Computed values

Calculations on ordered Cu2ZnSi0.5Ge0.5S4 [No. 6] with HSE06 yield a lowest Γ-point phonon frequency excluding acoustic modes (imaginary reported as negative) of 63.64 cm-1.

Calculations on ZnSc2Au [No. 225] with HSE06 yield a volume of 19.2 Å^3/atom.

Calculations on NbRhPtAg [No. 119] with PBEsol yield a Debye characteristic temperature from elastic data of 358.8 K.

Calculations on Ga4NP2Sb [No. 156] with HISS yield a C33 of 208.9 GPa, a C44 of 44.78 GPa, a Poisson's ratio from the Hill-averaged bulk and shear moduli of 0.297, a Vickers hardness (empirical model) of 6.508 GPa, a polycrystalline longitudinal sound velocity of 5.424 km s⁻¹ and a polycrystalline shear wave velocity of 2.915 km s⁻¹.

Calculations on delafossite AgInO2 with PBEsol yield a lowest Γ-point phonon frequency excluding acoustic modes (imaginary reported as negative) of 83.71 cm-1.

Calculations on BaCdCO3F2 [No. 176] with LDA yield a calculated bandgap energy of 3.39 eV.

Calculations on BaSr2ZrSn2O9 [No. 156] with evGW0@r2SCAN yield a calculated smallest valence-to-conduction band gap at the same k-point of 5.597 eV.

With N12, we obtain for BSe [R-3m] a calculated bandgap energy of 1.80 eV.

Calculations on K2LiOCl [P4/mmm] with PBEsol yield a lowest Γ-point phonon frequency excluding acoustic modes (imaginary reported as negative) of 72.81 cm-1, a ⟨ε∞⟩ of 2.820, a lattice thermal conductivity at 300 K, averaged over x, y and z of 3.839 W m⁻¹ K⁻¹, a κL (⊥ c, 300 K) of 1.796 W m⁻¹ K⁻¹, a phonon thermal conductivity along the c-axis at 300 K of 7.924 W m⁻¹ K⁻¹ and a lattice thermal conductivity (κxx + κyy + κzz)/3 at 300 K with one isotope per element of 3.922 W m⁻¹ K⁻¹.

With HSE06, we obtain for CuAgCdSnS2Se2 [No. 1] a volume of 24.7 Å^3/atom.

With PBEsol, we obtain for CaNiBN [No. 129] a calculated bandgap energy of 0.00 eV.

With PET-OMat-S (machine-learned potential), we obtain for ordered InAs0.8Sb0.2 [No. 82] (remark: without LO-TO splitting) a maximum zone-center phonon frequency (no LO-TO splitting) of 206 cm-1.

With LAK, we obtain for Zr2PdNi3In2 [No. 115] (remark: doubtful: it includes the strain energy of another functional's geometry) a formation energy per atom of -0.38 eV/atom.

Calculations on SrCd2Si2 [I4/mmm] with r2SCAN yield an out-of-plane (c-axis) ρλ product of 40.34 10⁻¹⁶ Ω m².

Calculations on ordered Si0.5Ge0.5 [No. 69] (under 3 GPa pressure) with PBEsol yield a volume of 21.7 Å^3/atom.

With PBEsol, we obtain for RbCa2O6I [No. 148] an electron band mass of 0.63 m_0.

With LDA, we obtain for ordered KLiSe0.5Te0.5 [No. 99] (uniaxial strain ∥ [110]: +2.4%) a total energy per atom referenced to zero strain of 1.961 meV/atom and a uniaxial stress (+ tensile, − compressive) of 1.027 GPa.

Calculations on ordered Sc0.5In0.25Al0.25N [No. 10] (uniaxial strain ∥ [100]: +2.4%) with PBEsol yield a volume of 11.0 Å^3/atom.

With PBEsol, we obtain for ZnTiN2 [No. 156] a direction-averaged hole mass mh (harmonic mean) of 0.406 m_0, a C11 of 306.0 GPa, a C12 of 215.8 GPa, a C13 of 117.0 GPa and a C33 of 427.6 GPa.

Calculations on BaSe3 [No. 127] with optB86b-vdW yield a volume of 26.7 Å^3/atom. Experiment gives BaSe3 (P-421m) a volume of 28.15 Å³/atom (diffraction).

Calculations on ordered Al1.5In0.5S3 [No. 8] (biaxial ε∥ = +2%, (001) plane) with HSE06 yield a calculated smallest valence-to-conduction band gap at the same k-point of 3.594 eV.

With HSE06, we obtain for VPd2 [No. 71] (uniaxial strain ∥ [001]: -0.8%) a calculated bandgap energy of 0.00 eV.

Calculations on B1 ZrC (uniaxial [111] strain of +2%, laterally clamped) with r2SCAN yield a lowest Γ-point phonon frequency excluding acoustic modes (imaginary reported as negative) of 381.2 cm-1.

With SCAN+rVV10, we obtain for VIr3 [No. 221] an electronic density of states near the Fermi level (within about 0.2 eV) of 0.460 states/eV per atom and a Fermi-surface average of vF of 5.421 10⁵ m/s.